Calculated properties

We ran hybrid DFT (HSE06) on VClF (space group C2/m) and found that its calculated band gap is 4.35 eV. We ran hybrid DFT (HSE06) on K2TlScF6 (space group R-3, no. 148) and found that its calculated band gap is 6.08 eV. We ran DFT (r2SCAN) on RbTl2NpF8 (space group I-4m2, no. 119) and found that its calculated band gap is 0.64 eV. When RbNdW2O8 (space group C2/c, no. 15) is calculated with hybrid DFT (HSE06) (remark: 4f levels left out), the calculated band gap is 5.30 eV. When MgNiSi2O6 (space group C2/c, no. 15) is calculated with hybrid DFT (HSE06), the calculated band gap is 5.90 eV. We ran DFT (r2SCAN) on Sr2GdIrO6 (space group C2/m, no. 12) and found that its calculated band gap is 0.00 eV. We ran hybrid DFT (HSE06) on LiGe2N3 (space group Cmc21, no. 36) and found that its calculated band gap is 4.38 eV. In the lab, it shows a band gap of 3.9 eV (powder, diffuse reflectance). When AuSn (space group I4/mmm, no. 139) is calculated with DFT (r2SCAN), the calculated band gap is 0.00 eV. Experimentally, AuSn (B8_1, P63/mmc) has a band gap of 0 eV (a metal, no gap). When Pd4Ga3 (space group R-3) is calculated with DFT (r2SCAN), the calculated band gap is 0.00 eV. We ran hybrid DFT (HSE06) on BaFeC (space group P4/nmm, no. 129) and found that its calculated band gap is 0.00 eV. When AcNpO4(OH)2 (space group P-1) is calculated with DFT (r2SCAN), the calculated band gap is 1.40 eV. When Y4N2Se2S (space group C2/m, no. 12) is calculated with hybrid DFT (HSE06), the calculated band gap is 2.38 eV. We ran DFT (r2SCAN) on BaSr(SeO4)2 (space group R-3, no. 148) and found that its calculated band gap is 4.79 eV. We ran hybrid DFT (HSE06) on LiPaBr6 (space group C2/m, no. 12) and found that its calculated band gap is 3.32 eV. We ran hybrid DFT (HSE06) on RbH2I3O9 (space group P1, no. 1) and found that its calculated band gap is 4.84 eV. We ran DFT (r2SCAN) on CaPtAg (space group Imma, no. 74) and found that its calculated band gap is 0.00 eV.